Computed values

Cd$_{4}$S$_{3}$Se$_{2}$TeZn$_{2}$ (#1)
functional: r2SCAN
formation energy: -0.78 eV per atom

AgAu$_{4}$Ti (#12)
functional: SevenNet-0 (machine-learned potential)
formation energy: -0.23 eV per atom

Ru7Pt (Fmm2)
functional: TPSS
density of states within about 0.2 eV of the Fermi level: 0.875 states/eV per atom

carbonyl sulfide (#160), under 1.5 GPa
functional: r2SCAN+D3(BJ)
remark: without LO-TO splitting
highest zone-center phonon: 2050 cm⁻¹
observed: COS (R3m): highest zone-centre phonon = 2004 cm⁻¹ (film, 65 K, infrared transmission at normal incidence)

La$_{2}$O$_{5}$Te$_{2}$Zr$_{2}$ (#139), under 12 GPa
functional: HSE06
change in volume: -12.95 %

CoCu$_{5}$ (#10)
functional: PBEsol
magnetic moment: 0.20 μB per atom

Mg4Mn4Si3Ge (I4mm), +1.5% uniaxial strain along [110]
functional: HISS
remark: not the ground state
magnetic moment: 1.44 μB per atom

Hf$_{3}$Rh$_{2}$Ti (#123)
functional: PBEsol
lowest optical phonon at the zone centre (negative if imaginary): 66.54 cm⁻¹